Simulation summary

[HSE06] SrRh₂B₂N (space group I4/mmm), at p = 10 GPa (remark: without LO-TO splitting): highest optical phonon frequency at Γ = 1253 cm^-1
[PBEsol] Ta₂Ir (space group I4/mmm): formation enthalpy = -0.31 eV/atom
[HISS] V₆MoW₃ (space group Amm2), in the unit cell of Nb₆MoW₃: electronic density of states near the Fermi level (within about 0.2 eV) = 0.896 states/eV per atom
[r2SCAN] Sn2Pt2S2Te5Se (space group Cm) (remark: doubtful: it relaxed to a cell whose proportions differ from the given one's by over 8%): calculated bandgap energy = 0.00 eV
[SCAN+rVV10] MoIr₂Al (space group P4/mmm), in the unit cell of MoNi₂Al: calculated bandgap energy = 0.00 eV
[r²SCAN+D3(BJ)-ATM] epsilon-Au₃In, uniaxially strained by -3% along [001]: electronic density of states near the Fermi level (within about 0.2 eV) = 0.309 states/eV per atom, uniaxial stress (tension positive) = -1.640 GPa
[PBEsol] Y2O3 (space group Pbcn) (remark: without LO-TO splitting): highest optical phonon frequency at Γ = 565 cm^-1; vs measured: Y2O3 (Ia-3): highest zone-centre phonon 592 cm⁻¹ (powder, Raman)
[DD-RSH-CAM] BeAg₂GeTe₃Se (space group P1): calculated bandgap energy = 1.35 eV
[r2SCAN] Zn4Cu (space group I4/mmm): theoretical density = 8.041 g cm⁻³, mean NN distance = 2.628 Å, cell parameter a = 2.695 Å, cell parameter along the c axis = 18.49 Å, average Zn-site bond length (12 nearest neighbors) = 2.681 Å
[r2SCAN] CsRbCu₄V₂S₈ (space group Pm): formation enthalpy = -1.02 eV/atom
[PET-OMat-S (machine-learned potential)] Co₇Al (space group Fm3̄m): cell volume per atom = 11.1 Å3/atom
[r2SCAN] SnSiGe2 (space group Fmm2), +4.5% biaxial strain in the (010) plane: cell volume per atom = 27.6 Å3/atom
[PBEsol] BiAlS3 (space group P21/m): static εr = 27.5
[PBEsol] MgTiO₃ (space group Cmc2₁): bulk modulus K = 165 GPa; vs measured: MgTiO3 (R-3): bulk modulus 161 GPa (single crystal, high-pressure single-crystal X-ray diffraction)
[optPBE-vdW] BaSr₃H₆Br₂ (space group Cm): formation enthalpy = -1.13 eV/atom
[vdW-DF3-opt1] Cu3Au-type Pd₃Sn: lowest optical phonon frequency at Γ (imaginary shown as negative) = 112.6 cm^-1